DFT results

MS-B86bl gives Ru2FeAl [R-3m] a density of states within about 0.4 eV of the Fermi level of 0.595 states/eV per atom and a largest spin moment on one atom of 2.838 μB.

PET-OMat-S (machine-learned potential) gives trigonal Ba₃MgZn₅Sb₆ [P31m] a transverse speed of sound in a polycrystal of 1.766 km/s and an elastic Debye temperature of 188.2 K.

HSE06 hybrid DFT predicts that a neutral oxygen vacancy (VO) (next to 3 In and 2 Sc) in monoclinic ScIn₂GaO₆ [Cm] (30-atom supercell, elemental reference states) (remark: doubtful: it includes the strain energy of another functional's geometry) has a formation energy of 4.6 eV.

r2SCAN meta-GGA predicts that the (11-20) face of hexagonal Sc₄GaAlN₂ [P-6m2] (8.0-Å-thick slab) has a density of states within about 0.2 eV of the Fermi level of 0.606 states/eV per atom.

DFT (PBEsol) predicts that tetragonal FeNi₄Zn₃ [P4/mmm] has a density of states within about 0.4 eV of the Fermi level of 0.563 states/eV per atom, a spin polarisation near the Fermi level of -23.33 % and a largest spin moment on one atom of 2.609 μB.

HSE06 hybrid DFT predicts that the (10-10) face of hexagonal VRu₃ [P6₃/mmc] (14.0-Å-thick slab) has a calculated band gap of 0.0 eV.

r2SCAN meta-GGA gives the (11-20) face of hexagonal Na₆AsBi [P-6m2] (13.1-Å-thick slab) an ionization potential of 3.6 eV.

r2SCAN meta-GGA gives the (001) face of monoclinic AgFeO₂ [C2/c] (9.9-Å-thick slab) a net magnetic moment of 1.2 μB per atom.

PET-OMat-S (machine-learned potential) predicts that monoclinic Ba₂SiTeS₃ [Cc] has a shear modulus (Hill average) of 13.83 GPa, a Young's modulus (Hill average) of 35.57 GPa, a highest zone-centre vibration of the computed cell of 510.1 cm⁻¹, an energy of mixing from Ba2SiS4 and Ba2SiTe4 in the Ama2 structure of -8.210 meV/atom, a Poisson's ratio (Hill average) of 0.286 and a longitudinal speed of sound in a polycrystal of 3.399 km/s.

OFR2 gives monoclinic Co₂Ni₂IrAl₅ [C2/m] (remark: doubtful: it includes the strain energy of another functional's geometry) a formation energy of -0.7 eV per atom.

DFT (PBEsol) predicts that neutral antisite cobalt on the iron sublattice (CoFe) in tetragonal Fe₂Co [I4/mmm] (calculated in a cell of 27 atoms) has a density of states within about 0.4 eV of the Fermi level of 0.733 states/eV per atom, a spin polarisation near the Fermi level of -38.98 %, a net spin moment of the cell of 61.25 μB and a largest spin moment on one atom of 2.641 μB.

r²SCAN0 predicts that As substituting for Ge in Ni2GeO4 [Fd-3m] (1 in 4) has a calculated widest gap near the Fermi level of 1.994 eV, a calculated gap between filled and empty levels of 1.417 eV, a net spin moment of the cell of 15 μB and a largest spin moment on one atom of 1.766 μB.

DFT (PBEsol) predicts that the (110) surface of SnMoO4 [I41md] (4.7 Å film) (remark: not the ground state) has a mean distance to the nearest neighbour of 1.850 Å, a distance between the film's outermost nuclei of 4.749 Å and a shortest distance between two atoms of 1.747 Å.

r2SCAN meta-GGA predicts that a strontium atom occupying a magnesium lattice site (SrMg) (2-fold site) in monoclinic MgB₇ [C2/m] (1/8 substitution) has a calculated widest gap near the Fermi level of 1.625 eV and a calculated gap between filled and empty levels of 1.625 eV. Measurements on undoped MgB7 (Imma) find a band gap of 1.9 eV (single crystal, UV-vis spectroscopy).

HSE03 predicts that the (100) face of tetragonal WCoPt₂ [I4/mmm] (5.7-Å-thick slab) has a calculated band gap of 0.0 eV.

r2SCAN meta-GGA predicts that orthorhombic CsKSiF₂Br₂Cl₂ [F222] has a formation energy of -2.2 eV per atom.